PET-OMat-S (machine-learned potential) gives ScLaAgCu in F-43m a lowest q = 0 optical phonon frequency ν$_{opt}$ (minus sign if imaginary) of 55.59 1/cm.
HSE06 gives Ge$_{3}$Te$_{4}$ in R$\bar{3}$m (lattice fixed to that of Sn$_{3}$Te$_{4}$) a D(E) averaged from about 0.2 eV below to about 0.2 eV above E$_{F}$ of 0.389 states/eV per atom.
HSE06 gives La$_{3}$CdAl$_{3}$Ge$_{2}$ in P$\bar{6}$2m a mean atomic volume of 24 Å^3/atom.
HSE06 predicts that Ta2FeCoNi4 in Cmmm (remark: doubtful: the cell isn't fully relaxed) has a magnetic moment of 0.6 μB/atom.
HSE06 predicts that Ge$_{6}$SSe$_{4}$Te in P3m1 has a theoretical smallest valence-to-conduction band gap at the same k-point of 0.851 eV and a direction-averaged hole mass m$_{h}$ (harmonic mean) of 0.417 m0.
PET-OMat-S (machine-learned potential) predicts that AgCuZnAl in P4mm (remark: doubtful: it relaxed to a cell whose proportions differ from the given one's by over 8%) has a mean atomic volume of 15 Å^3/atom.
r2SCAN+D4 predicts that NaLi$_{2}$AgI$_{4}$ in I$\bar{4}$2m (under uniaxial strain of -3% in the [110] direction) has a strain energy of 1.098 meV/atom and an axial stress under uniaxial loading (tensile positive) of -0.340 GPa.
HSE06 predicts that L10 VIr in P4/mmm has a D(E) averaged from about 0.2 eV below to about 0.2 eV above E$_{F}$ of 0.770 states/eV per atom and an average Fermi velocity of 5.889 10⁵ m/s.
HSE06 predicts that Pd$_{5}$Ge in C2/m has a mean atomic volume of 15 Å^3/atom.
HSE06 gives Tl$_{2}$SnTe in I$\bar{4}$2d a mean atomic volume of 39 Å^3/atom.
r²SCAN predicts that AuBiOTe in Cmme (at 3 GPa) (remark: without LO-TO splitting) has a highest Γ-point phonon frequency of 383 1/cm.
PBEsol gives TiAgGa in P4/nmm a bulk resistivity at room temperature of 47 μΩ-cm.
PET-MAD-S 1.6 (machine-learned potential) predicts that ordered Cs$_{0.5}$Na$_{0.5}$AgSe in P$\bar{3}$m1 (remark: without LO-TO splitting) has a highest Γ-point phonon frequency of 162 1/cm.
HSE06 predicts that Au$_{2}$Cu$_{3}$ in I4/mmm (at 12 GPa) has a mean atomic volume of 13 Å^3/atom.
HSEsol predicts that SrAgF$_{4}$ in I4/mcm has a mean atomic volume of 15 Å^3/atom.
HSE06 predicts that Ta$_{4}$Mo in R$\bar{3}$m has a D(E) averaged from about 0.2 eV below to about 0.2 eV above E$_{F}$ of 0.813 states/eV per atom.
HISS predicts that Hf$_{2}$TiN$_{3}$ in I4/mmm has a D(E) averaged from about 0.2 eV below to about 0.2 eV above E$_{F}$ of 0.267 states/eV per atom.
When unstrained InSbSe3 (Pnma) is measured, the band gap is 0.92 eV (optical measurement). PBEsol+D3(BJ) predicts that InSbSe$_{3}$ in Cmc2$_{1}$ (under uniaxial strain of -1.5% in the [100] direction) has a theoretical smallest valence-to-conduction band gap at the same k-point of 1.020 eV.
PBEsol predicts that tetragonal RbK₂WS₄ in I4̄2m has an E$_{f}$ of -0.9 eV atom⁻¹.
HSE06 gives Mg$_{3}$Ca in Fm$\bar{3}$m (remark: doubtful: it includes the strain energy of another functional's geometry) an E$_{f}$ of 0.0 eV atom⁻¹.
r2SCAN0 gives K$_{3}$SbTe$_{4}$ in I$\bar{4}$3m a theoretical smallest valence-to-conduction band gap at the same k-point of 1.899 eV.
As measured, unstrained BaWO4 (scheelite, I41/a) has a highest zone-centre phonon of 926 cm⁻¹ (single crystal, 300 K, Raman scattering). PBEsol predicts that scheelite-type barium tungsten oxide ((001) in-plane biaxial strain of -3%) (remark: without LO-TO splitting) has a highest Γ-point phonon frequency of 932 1/cm.
As measured, Li2ZnGeSe4 (Pc) has a band gap of 2.5 eV (powder, diffuse reflectance). DD-PBE0 predicts that Li$_{2}$ZnGeSe$_{4}$ in I$\bar{4}$2m has a theoretical smallest valence-to-conduction band gap at the same k-point of 2.444 eV.
r2SCAN+D3(BJ) gives YPd$_{4}$Ag in F$\bar{4}$3m a theoretical bandgap energy of 0.0 eV.